Simulation summary

| Compound | Symmetry | System | Method | Result | measured |
|---|---|---|---|---|---|
| ScGaAl2O6 | R3, no. 146 | silicon substituting for aluminum (site 2 of 2), site fraction 1/8 | PBEsol | lattice constant a 4.997 Å; lattice constant c 13.34 Å; mean distance from the doped site to its 6 nearest neighbours 1.836 Å; change in volume per atom 0.281 % | - |
| WMo3Se2Te6 | P-6m2, no. 187 | - | rev-vdW-DF2 | lattice constant a 3.477 Å; lattice constant c 27.62 Å | - |
| IrTe2 | P-3m1 | Bi substituting for Ir, 1 in 9 | PBE+D3(BJ) | lattice constant a 4.013 Å; lattice constant c 5.221 Å; mean distance from the doped site to its 6 nearest neighbours 2.984 Å; change in volume per atom 3.463 % | - |
| Ge2Si | P21/m, no. 11 | boron substituting for silicon, site fraction 1/8 | PBE | lattice constant a 3.926 Å; lattice constant b 6.520 Å; lattice constant c 10.40 Å; mean distance from the doped site to its 4 nearest neighbours 2.142 Å; change in volume per atom -3.693 % | - |
| GeSb2Te4 (GST-124) | - | bromine substituting for tellurium (3-fold site) in a sheet, x_Br = 25% | PBEsol | lattice constant a 4.349 Å; height between the outermost atoms 9.966 Å; mean distance from the doped site to its 3 nearest neighbours 2.984 Å; change in area per atom 6.889 % | - |
| MoReS2Te2 | Imm2, no. 44 | - | PBEsol | lattice constant a 6.965 Å; lattice constant b 7.232 Å; lattice constant c 10.16 Å; density 7.808 g/cm³; mean distance to the nearest neighbour 2.481 Å; shortest distance between two atoms 2.333 Å | - |
| HfZrSe4 | - | sheet | r2SCAN | lattice constant a 6.560 Å; lattice constant b 7.581 Å; height between the outermost atoms 3.117 Å | - |
| PtGe2 (platinum digermanide) | Pnnm, no. 58 | - | PBEsol | lattice constant a 5.763 Å; lattice constant b 6.215 Å; lattice constant c 2.922 Å | a = 5.779, b = 6.197, c = 2.914 Å (diffraction, on the paper's own axes) |